DFT results

CsSbO2(001) surface (C2/c, No. 15), 9.4 Å film / HSE06@PBE / calculated energy gap 3.49 eV
GeSb2Se4 (R3m, No. 160) / rev-vdW-DF2 / calculated energy gap 0.26 eV
BaCdPF(100) surface (P4/nmm, No. 129), 6.4 Å film / HSE06@PBE / calculated energy gap 1.40 eV
TeSe (C2, No. 5) / HSE06@PBE / calculated energy gap 0.48 eV [measured: Se0.5Te0.5 (alloy, P3121): optical gap = 0.75 eV (approximate, nominal composition, optical absorption)]
MgSnAs2, (11-20)-oriented film, about 9 Å thick (on the ordered crystal's own axes) / DFT (PBE) / calculated energy gap 0.56 eV
L12 TiZn3 (Pm-3m) / MS2 / calculated energy gap 0.00 eV
CdAlInO4 (Imma, No. 74) / DFT-LDA / calculated energy gap 1.55 eV
silica (Pna2_1, No. 33) / DFT (PBE) / calculated energy gap 5.62 eV [measured: SiO2 (amorphous, fused silica): band gap = 9.0 eV (298 K)]
CsCl-type YIr(110) surface, 9.6 Å film / DFT-LDA / calculated energy gap 0.00 eV
Fe3CoNi2(010) surface (C2/m, No. 12), 5.4 Å film / r2SCAN meta-GGA / calculated energy gap 0.00 eV
ordered CdS0.4Se0.4Te0.2 (I-4m2, No. 119) / DFT (PBE) / calculated energy gap 0.68 eV
scandium aluminate (R-3c, No. 167) / HSE06 hybrid DFT / calculated energy gap 5.70 eV
ordered In0.5Ga0.5Se, two-dimensional crystal / HSE06 hybrid DFT / calculated energy gap 2.55 eV
wolframite-type scandium tantalate(001) surface, 5.1 Å film / DFT (PBEsol) / calculated energy gap 2.91 eV
In2GaSe3, two-dimensional crystal / DFT (PBE) / calculated energy gap 1.81 eV
zincblende cadmium selenide (F-43m, No. 216) / HSE06@PBE / calculated energy gap 1.24 eV [measured: band gap = 1.7 eV (zincblende, 300 K)]
Ge2PBr (Pmn2_1, No. 31) / DFT-LDA / calculated energy gap 1.00 eV
titanium, (0001)-oriented film, about 14 Å thick, with Nb for the outermost Ti / DFT (PBE) / calculated energy gap 0.00 eV
AuPS4(100) surface (I-4, No. 82), 9.8 Å film / DFT (PBEsol) / calculated energy gap 0.53 eV
wurtzite GeC (P63mc), (10-10) surface, 8.4 Å film, hydrogen-capped / HSE06@PBE / calculated energy gap 3.60 eV
Sn2ZnO3 (P2_1/m, No. 11), two-dimensional crystal, 2 layers / r²SCAN+D3(BJ) / calculated energy gap 1.87 eV
sodium iodide, (110)-oriented film, about 11 Å thick, with Ag for the outermost Na / PBE+D3(BJ) / calculated energy gap 1.81 eV
NiFe, (001)-oriented film, about 8 Å thick ({311} on the underlying cubic axes) / DFT (PBEsol) / calculated energy gap 0.00 eV
ordered GaP0.5Sb0.5 (R3m, No. 160) / DFT-LDA / calculated energy gap 0.00 eV
Pt6Se5STe6 (P31m) / r2SCAN meta-GGA / calculated energy gap 0.00 eV
rocksalt barium sulfide / WC / calculated energy gap 2.13 eV [measured: band gap = 3.78 eV (rock salt, indirect)]
ZnSb2O6 (P42/mnm) / PBE+D3(BJ) / calculated energy gap 0.64 eV [measured: band gap = 3.35 eV (powder, UV-vis diffuse reflectance)]
MgC2 (I4/mmm) / HSE06@PBE / calculated energy gap 2.90 eV
InAlCO(11-20) surface (P3m1, No. 156), 5.1 Å film / DFT (PBEsol) / calculated energy gap 0.00 eV
TaMo (Cmmm), (100) surface, 9.6 Å film / DFT (PBE) / calculated energy gap 0.00 eV
ordered InTe0.5S0.5 (Pmn2_1, No. 31) / DFT (PBEsol) / calculated energy gap 0.29 eV
PtNiO4 (C2/m), sheet, 2 layers / PBE+D3(BJ) / calculated energy gap 0.49 eV